Computed values

crystal  space group  case  functional  mean atomic volume [Å³/atom]  experimental value
rhombohedral Mg2Hg2Se3Te  R3m  +2% biaxial strain in the (11-20) plane  MACE-MPA-0 (machine-learned potential)  31.6  -
SrBO3  P1  -  MACE-MPA-0 (machine-learned potential)  14.3  -
tetragonal BaWO4  I4_1/amd  -  vdW-DF3-opt1  19.1  -
Heusler Co2MnGa  Fm-3m  +2% biaxial strain in the (111) plane  PET-OMat-S (machine-learned potential)  11.9  -
tetragonal CaAu2InS4  I-42m  -  r2SCAN  21.8  -
Ba2PdGe  R3m  -  BEEF-vdW  40.4  -
rhombohedral NiCoO2  R-3m  -  AM05  9.3  -
monoclinic In3BSbPAs2  Cm  -  PET-MAD-S 1.6 (machine-learned potential)  24.9  -
AgAl4  R-3m  -1% uniaxial strain along [11-20]  EAM (force field)  16.6  -
Cr3Ge  Pm-3n  -  CHGNet 0.3.0 (machine-learned potential)  12.1  -
monoclinic CdPt2Si2  C2/m  -  PET-OMAD-S (machine-learned potential)  16.7  -
Hg2Zn3S3Te2  R3m  -  SG4  24.9  -
orthorhombic ordered SnSe0.25Te0.75  Pmmm  -  PBEsol  29.8  -
orthorhombic W3VC4  Pmm2  -  PBEsol  10.0  -
tetragonal ordered BeSe0.4Te0.6  I-4m2  at 3 GPa  GFN1-xTB (tight binding)  19.1  -
chalcopyrite ZnSiP2  I-42d  -3% uniaxial strain along [110]  PBEsol  18.4  -
In3AlP3As  Amm2  -  CHGNet 0.3.0 (machine-learned potential)  25.5  -
NaYLuF7  Amm2  -  PBEsol  16.2  -
trigonal NaCaLaBr6  P3  -  MACE-MPA-0 (machine-learned potential)  28.8  -
tetragonal LuFe2Si2  I4/mmm  -  TM  14.0  -
hexagonal LiO  P-62m  +3% uniaxial strain along [1-100]  PBEsol  8.2  unstrained LiO (P63/mmc): volume 8.47 Å³/atom (diffraction)
trigonal Ga4Al2As5Sb  P3m1  -  PET-MAD-S 1.6 (machine-learned potential)  23.9  -
cubic Cs2KCoH6  Fm-3m  -  r2SCAN  16.2  -
trigonal Ga3Al3TeSe2S3  P31m  +2% biaxial strain in the (0001) plane  rVV10  25.6  -
cubic Mg2SiSe4  Fd-3m  at 1.5 GPa  PBEsol  21.5  -
CsGaAsH  P3m1  -  LDA  23.1  -
orthorhombic TaNbSb2O10  Amm2  -  PBEsol  16.9  -
L12 TiAl3  Pm-3m  +1% uniaxial strain along [110]  r2SCAN  15.6  -
LaAgMo2O8  I-4  +1.5% biaxial strain in the (001) plane  PBEsol  13.8  -
rhombohedral ordered SnSe0.5S1.5  R-3m  -2.4% biaxial strain in the (0001) plane  SCAN+rVV10  23.2  -
cubic HfPtNiZn  F-43m  -1% biaxial strain in the (111) plane  LDA  14.4  -
triclinic In2GaAlSb2P2  P1  -  PBEsol  26.7  -